Computed values

DFT-r2SCAN run on La4 O3 [I4/mmm, tetragonal], +0.5% biaxial strain in the (001) plane finished: cell volume per atom = 19.9 Å^3/atom
DFT-r2SCAN run on Ag4 Fe1 Sc5 [P4/mmm, tetragonal] finished: cell volume per atom = 18.8 Å^3/atom
DFT-PBEsol run on Ge1 Si5 Ti3 [C2, monoclinic] finished: cell volume per atom = 14.1 Å^3/atom
DFT-HSE06 run on Ni1 Ru4 Si5 [C2/m, monoclinic] finished: cell volume per atom = 12.1 Å^3/atom
PET-OMat-S (machine-learned potential) run on GeAs2 [Pa-3] finished: cell volume per atom = 21.8 Å^3/atom
DFT-r2SCAN run on I5 K1 Rb4 [Immm, orthorhombic] finished: cell volume per atom = 49.5 Å^3/atom
PET-OMat-S (machine-learned potential) run on UAg2Si2 [P4/nmm] finished: cell volume per atom = 19.0 Å^3/atom
rVV10 run on B1 TaC, -2.4% biaxial strain in the (111) plane finished: cell volume per atom = 11.1 Å^3/atom; vs measured: unstrained TaC (Fm-3m): volume 11.04 Å³/atom (diffraction)
DFT-PBEsol run on Pt2 S4 Ta1 Te2 [C2/m, monoclinic] finished: cell volume per atom = 22.1 Å^3/atom
BEEF-vdW run on VFeNi2 [P4/mmm], +1% biaxial strain in the (001) plane (remark: doubtful) finished: cell volume per atom = 11.6 Å^3/atom
HSE06+D3 run on C₁₈H₈S₄ [P2₁/c, monoclinic] finished: cell volume per atom = 12.1 Å^3/atom; vs measured: volume 11.50 Å³/atom (296 K, diffraction)
DFT-PBEsol run on Mg1 Pd2 Zn1 [Pm-3m, cubic] finished: cell volume per atom = 14.5 Å^3/atom
vdW-DF run on F2 H4 Ni1 O2 [C2/m, monoclinic] finished: cell volume per atom = 8.7 Å^3/atom
DFT-r2SCAN run on B4 W3 [Immm, orthorhombic] finished: cell volume per atom = 9.6 Å^3/atom
PET-OMat-S (machine-learned potential) run on Cd1 Co6 Hf4 Mg3 [Pm, monoclinic] finished: cell volume per atom = 16.4 Å^3/atom
DFT-PBEsol run on TiAg [R-3m] finished: cell volume per atom = 16.5 Å^3/atom; vs measured: TiAg (P4/mmm): volume 17.17 Å³/atom (diffraction)
rev-vdW-DF2 run on C1 F5 N1 S2 [P-1, triclinic] finished: cell volume per atom = 15.2 Å^3/atom; vs measured: volume 15.72 Å³/atom (diffraction)
DFT-PBEsol run on Pb2Zn2SSe3 [R3m] finished: cell volume per atom = 27.6 Å^3/atom
PET-MAD-S 1.6 (machine-learned potential) run on Rb2PdSSe [Cm] finished: cell volume per atom = 27.9 Å^3/atom
SevenNet-l3i5 (machine-learned potential) run on Cu2 Hg1 S4 Si1 [Pmn2₁, orthorhombic] finished: cell volume per atom = 19.7 Å^3/atom
SevenNet-0 (machine-learned potential) run on L21 FeCo₂Ga, at 4.5 GPa finished: cell volume per atom = 11.4 Å^3/atom; vs measured: FeCo2Ga (Fm-3m) at ambient pressure: volume 11.80 Å³/atom (diffraction)
OFR2 run on CoNiAs [P4/nmm] finished: cell volume per atom = 12.1 Å^3/atom
DFT-r2SCAN run on Pb2 Sr1 Te3 [P-3m1, trigonal] finished: cell volume per atom = 36.0 Å^3/atom
rVV10 run on C₁₆H₄F₁₀N₄ [P-1, triclinic], at 1 GPa finished: cell volume per atom = 10.0 Å^3/atom; vs measured: C16H4F10N4 (P-1) at ambient pressure: volume 10.82 Å³/atom (100 K, diffraction)
DFT-r2SCAN run on Au4 Ge1 [I-42m, tetragonal] finished: cell volume per atom = 19.0 Å^3/atom
PET-MAD-S 1.6 (machine-learned potential) run on Ge1 S2 Sc2 Te2 [Imm2, orthorhombic], +1.5% uniaxial strain along [010] finished: cell volume per atom = 25.5 Å^3/atom
GAM run on Al1 Ir2 Ti1 [Fm-3m, cubic] finished: cell volume per atom = 14.3 Å^3/atom
MACE-MPA-0 (machine-learned potential) run on AgPS2 [P4mm] finished: cell volume per atom = 19.5 Å^3/atom
SevenNet-0+D3(BJ) (machine-learned potential) run on defect chalcopyrite CdAl₂Se₄, -0.8% biaxial strain in the (001) plane finished: cell volume per atom = 25.0 Å^3/atom; vs measured: unstrained CdAl2Se4 (I-4): volume 25.20 Å³/atom (diffraction)
PET-MAD-S 1.6+D3(BJ) (machine-learned potential) run on Ba1 F6 Sn1 [Fm-3m, cubic], +1.6% biaxial strain in the (111) plane finished: cell volume per atom = 23.9 Å^3/atom
rVV10 run on Fe1 Ga1 Ni2 [P4/mmm, tetragonal] finished: cell volume per atom = 12.0 Å^3/atom
DFT-HSE06 run on Ga2 S5 Sb2 Se1 [C2, monoclinic] finished: cell volume per atom = 26.6 Å^3/atom